Computed values

compound	space group	case	theory	remark	result	measured
CdZnTe2	I-42d	start: r²SCAN	G0W0 from r²SCAN	-	G0W0-corrected r2SCAN minimum direct band gap 2.08 eV; difference between the direct and fundamental band gaps (G0W0 from r2SCAN) 0.00 eV	-
(112)-oriented Th3Sn2S3 surface	I4/mmm, tetragonal	-	r²SCAN+rVV10	-	surface energy γ 1.00 J m⁻²	-
(0001)-oriented LaHg3P3 surface	P6_3/mmc, hexagonal	-	r²SCAN	-	surface energy γ 0.44 J m⁻²	-
Lu3Au3Sb4	I-43d, cubic	-	HSE06	-	calculated minimum vertical gap between the valence and conduction bands 1.20 eV	-
V6SiC3	P21/m	-	r²SCAN	-	volumetric mass density 5.68 g/cm3; energy above the lowest-energy combination of other phases 91 meV atom⁻¹; atomization energy per atom 6.10 eV/atom; density of states at the Fermi level 0.54 per eV per atom	-
ZnBe3Se4	Pmm2, orthorhombic	carriers: holes	a model fitted to full electron-phonon transport (PBEsol, on bands fitted to HSE06's, with spin-orbit coupling)	-	p-type PF_max (averaged over directions, model fitted to full electron-phonon matrix elements) 8.3 μW/(cm K²)	-
BN	R-3m	-	HSE06	-	calculated minimum vertical gap between the valence and conduction bands 5.83 eV	BN (hexagonal (h-BN), P63/mmc): smallest direct gap = 6.4 eV (film, 300 K, photocurrent spectroscopy)
monoclinic CaGa2O4	-	-	HSE06	-	calculated minimum vertical gap between the valence and conduction bands 4.71 eV; calculated band-gap energy (incl. SOC) 4.71 eV	-
Na3GaVO4	P3m1, trigonal	-	r²SCAN	-	E_form -1.93 eV/atom	-
Sc2TiN3	I4/mmm, tetragonal	-	r²SCAN	-	bulk modulus B0 235 GPa	-
LiMg	Fd-3m, cubic	spin-orbit: if heavy	r²SCAN with the coupling to phonons	-	Sommerfeld coefficient γ (r2SCAN, SOC-corrected where applicable) 2.51 mJ/(mol K²)	-
MgTe	Fm-3m, cubic	-	r²SCAN	-	E_form -0.99 eV/atom	MgTe (P63mc): formation enthalpy = -208 kJ/mol (powder, tabulated experimental enthalpy)
Tl2BaO4	I4/m, tetragonal	-	r²SCANh	-	V/N 21.2 Å³/atom	-
BeAu2SiTe4	I-4, tetragonal	-	r²SCAN	-	rigidity modulus 25 GPa; Young's modulus (Y) 65 GPa	-
Fe3Ge2O8	C2/m, monoclinic	-	r²SCAN+U	-	E_form -1.72 eV/atom	-
(001)-oriented Tl2MgNiAl4F18 surface	P-1, triclinic	-	r²SCAN	-	surface energy γ 0.60 J m⁻²	-
Zn2Ti3O8	P31c	-	r²SCANh	without LO-TO splitting	highest-frequency Γ mode without LO–TO splitting 763 cm⁻¹	-
BaCaIn4As2P2	P-3m1	-	r²SCAN+rVV10	-	V/N 27.1 Å³/atom	-
Bi2O2ICl	P4mm, tetragonal	-	r²SCAN+rVV10	-	volumetric mass density 7.86 g/cm3; energy above the lowest-energy combination of other phases 12 meV atom⁻¹; atomization energy per atom 3.55 eV/atom	-
Ge3SeS5	P31m, trigonal	-	r²SCAN+rVV10	-	calculated energy gap 0.75 eV	-
LuScTe2	P-3m1	(10-12) surface	r²SCAN+rVV10	-	surface energy γ 0.88 J m⁻²	-
ZnGaGeN3	Cm, monoclinic	-	r²SCAN	-	total magnetic moment per atom 0.00 Bohr magnetons per atom	-
Ti2Pt9Sn	P4/mmm, tetragonal	-	PBEsol	-	bulk modulus B0 250 GPa	-
LiNbO2	P6_3/mmc, hexagonal	-	r²SCAN with the gap of HSE06, with independent particles	-	k (film, λ = 365 nm) 0.77; film refractive index at 365 nm 3.39	-
YAlSeS2	Pnma, orthorhombic	-	r²SCAN+rVV10	-	total magnetic moment per atom 0.00 Bohr magnetons per atom	-
BaN4	Pnma, orthorhombic	wavelength: 532, thickness: 10	r²SCAN	-	reflectance (532 nm) 49 %; plasmonic figure of merit −ε′/ε″ at 532 nm 1.07; color coordinate L* 78; CIELAB a* -1; CIE b* 29; chroma C* 29	-
PtCuSi	Pnma, orthorhombic	-	r²SCAN	-	volumetric mass density 11.05 g/cm3; energy above the lowest-energy combination of other phases 70 meV atom⁻¹; atomization energy per atom 5.14 eV/atom; density of states at the Fermi level 0.28 per eV per atom	-
YCrB4	Pbam	-	r²SCAN+rVV10	-	V/N 9.8 Å³/atom	volume = 9.87 Å³/atom (diffraction)
La8LuSc5Al2O24	P-1	-	r²SCAN, of the electrons alone, at long wavelengths	-	optical anisotropy Δn 0.041; index of refraction 2.132	-
Rb4Cu6O5	P31m, trigonal	-	Boltzmann equation in r²SCAN+U	-	κC/(κP + κC) at T = 300 K (r2SCAN+U phonon BTE) 34.00 %; κ_lat anisotropy ratio (max/min) at 300 K from BTE calculations using r2SCAN with a Hubbard U correction 1.46; r2SCAN+U BTE phonon thermal conductivity κph in the direction of poorest heat conduction at 300 K 0.42 W/mK; r2SCAN+U BTE mode-averaged phonon linewidth normalized by frequency at 300 K 4.90 %; r2SCAN+U direction-averaged lattice thermal conductivity κL at 300 K 0.55 W/mK	-
Cs2HfTaON3	Pbca	-	r²SCAN	-	E_form -1.59 eV/atom	-
Sc6OsTe2	P-62m, hexagonal	-	r²SCAN+rVV10	-	volumetric mass density 6.00 g/cm3; energy above the lowest-energy combination of other phases -9 meV atom⁻¹; atomization energy per atom 5.08 eV/atom; density of states at the Fermi level 0.84 per eV per atom	-